Calculated properties

Task: estimate the DFT (PBEsol) result for WSSe in P-6m2, No. 187 (remark: doubtful: it includes the strain energy of another functional's geometry).
Answer: formation energy -0.7 eV/atom

Q: What does DFT (PBE) give for EuGa3Al in I4mm (+0.8% uniaxial strain along [001])?
A: The magnetic moment is 1.4 μB/atom.

Task: estimate the DFT (PBE) result for OsFe3B4 in Pm (+2% biaxial strain in the (001) plane, other dimensions held).
Answer: magnetic moment 0.6 μB/atom

Task: estimate the DFT (PBEsol) result for Mg2Pb in Fm-3m (at 3 GPa).
Answer: volume 25 Å³/atom
Measurements on Mg2Pb (Fm-3m) at ambient pressure find a volume of 26.62 Å³/atom (diffraction).

Q: What does r2SCAN meta-GGA give for RuSTe in Cm, No. 8 (remark: doubtful: it includes the strain energy of another functional's geometry)?
A: The formation energy is -0.3 eV/atom.

Task: estimate the GW (G0W0 from PBE) result for rock salt lead monotelluride (under biaxial strain of +2.4% in the (111) plane).
Answer: computed band gap 0.6 eV
Experimentally, unstrained PbTe (rock salt, Fm-3m) has a band gap of 0.19 eV (4 K, earlier experiment).

Task: estimate the r2SCAN meta-GGA result for germanium-IV.
Answer: density of states within about 0.2 eV of the Fermi level 0.131 states/eV per atom

Task: estimate the DFT (PBEsol) result for TiLuSeO6 in P312, No. 149.
Answer: density of states within about 0.2 eV of the Fermi level 0.491 states/eV per atom